DFT results

tetragonal ZnPtTaO6 (P42nm); r²SCAN; E_f: -1.70 eV atom⁻¹
tetragonal K3CdCl5 (I4/mcm); r2SCAN+rVV10; E_f: -1.97 eV atom⁻¹
rhombohedral CaAu8Bi3 (R3m); r²SCAN; E_f: -0.20 eV atom⁻¹
monoclinic VCl2·2H2O (C2/m); r2SCAN+U+rVV10; E_f: -1.29 eV atom⁻¹
orthorhombic Ag7Au5 (Pmm2); r²SCAN; E_f: -0.05 eV atom⁻¹
tetragonal Ca3HfRh4 (P4/mmm); r²SCAN; E_f: -0.53 eV atom⁻¹
orthorhombic Nb12MoIn3 (Pmmm); r²SCAN; E_f: -0.07 eV atom⁻¹
monoclinic Y2CoSn3 (Cm); r²SCAN; E_f: -0.48 eV atom⁻¹
monoclinic Sr3Pd3Cu (C2/m); r²SCAN; E_f: -0.49 eV atom⁻¹
hexagonal Gd3Pt2Tl3 (P-62m); r²SCAN; E_f: -0.81 eV atom⁻¹
La3BiAs (Pnma); r2SCAN+rVV10; E_f: -1.25 eV atom⁻¹
tetragonal Sr2Au4Zn3Sn (P-4m2); r²SCAN; E_f: -0.56 eV atom⁻¹
cubic Sr2Sn (Fm-3m); r²SCAN; E_f: -0.74 eV atom⁻¹
rhombohedral YNi4Ga2Al (R-3m); r²SCAN; E_f: -0.51 eV atom⁻¹
Nb3VMo4 (Pmmm); r²SCAN; E_f: -0.10 eV atom⁻¹
zircon-type HoPO4; r²SCAN; E_f: -3.33 eV atom⁻¹; vs expt.: formation enthalpy = -1972 kJ/mol, or -3.406 eV/atom (powder, 298.15 K, oxide-melt solution calorimetry)